Computed values

Formula, Symmetry, Case, Method, Remark, Result, expt.
orthorhombic Ba2CaO3, Immm, -, WC, -, energy of formation -2.84 eV per atom, -
Na2LiTaS4, P-42m, +1% uniaxial strain along [100], PBEsol, -, lowest optical phonon at the zone centre (negative if imaginary) 43.06 cm⁻¹, -
rhombohedral LaNiGe2, R-3m, -, LDA, -, density of states within about 0.2 eV of the Fermi level 0.361 states/eV per atom; mean Fermi velocity 5.386 10⁵ m/s, -
rhombohedral ordered Mg0.5Hg0.5S, R-3m, ε_biax = +0.5% in the (0001) plane, PBEsol, -, static permittivity 8.6, -
trigonal HfNb2C2N, P3m1, -, r2SCAN, -, energy of formation -1.08 eV per atom, -
orthorhombic MgGa2O4, Cmcm, -, r²SCAN0, -, theoretical smallest direct gap 6.104 eV, -
GaS, R-3m, -1% uniaxial strain along [0001], LDA, -, volume 20.7 Å³ per atom, unstrained GaS (P63/mmc): volume = 21.57 Å³/atom (diffraction)
tetragonal SnPb2CGe2, I-4m2, applied [001]–[110] shear of +5.4%, PBEsol, -, lowest optical phonon at the zone centre (negative if imaginary) 33.22 cm⁻¹, -
ScAl3N4, Amm2, -, r2SCAN, doubtful: the cell and its end members may not have kept one structure, energy of mixing from AlN and ScN in the P42/mnm structure 74.03 meV/atom, -
Nb5Mo3, P4/mmm, -, HSE06, -, density of states within about 0.2 eV of the Fermi level 0.712 states/eV per atom, -
orthorhombic BaLaAgS3, Cmcm, -1.5% uniaxial strain parallel to [001], r2SCAN, -, lowest optical phonon at the zone centre (negative if imaginary) 48.86 cm⁻¹, -
orthorhombic InNbO4, Pnc2, -, HSE06+BSE, -, binding energy of the lowest direct exciton 0.550 eV; refractive index at 589 nm with excitons 2.325, -